First-principles data

formula & space group & case & functional & computed band-gap energy [eV] & observed \\
\hline
ordered Ta0.5Nb0.5Al3 & C2/m & (010) face, t_film = 5.7 Å & r2SCAN & 0.0 & - \\
CdZnSe2 & P3m1 & (11-20) surface, 4.1 Å film & HSE06@PBE & 3.3 & bulk CdZnSe2 (alloy, F-43m): band gap 2.1 eV (experimental value quoted from Adachi's 2009 compilation) \\
C & R-3m & sheet, 1 layer & vdW-DF-C09 & 0.0 & C (graphene): band gap 0.5 eV (monolayer, film, epitaxial layer periodically bonded to SiC substrate, grown at 1360 C; not free-standing graphene, angle-resolved photoemission) \\
scheelite-type ZrGeO4 & - & (001) face, t_film = 7.9 Å & HSE06@PBE & 5.7 & - \\
Li2BaGeS4 & I-42m & - & HSE06@PBE & 3.3 & band gap 3.66 eV (tetragonal) \\
β-Ga2O3 & C2/m & - & HSE06@PBE & 4.0 & band gap 4.7 eV (β, approximate) \\
Al4Cu2Ni & R3m & (11-20) face, t_film = 5.5 Å & PBE & 0.0 & - \\
Sn2ScSbSe5 & P3m1 & - & HSE06 & 0.7 & - \\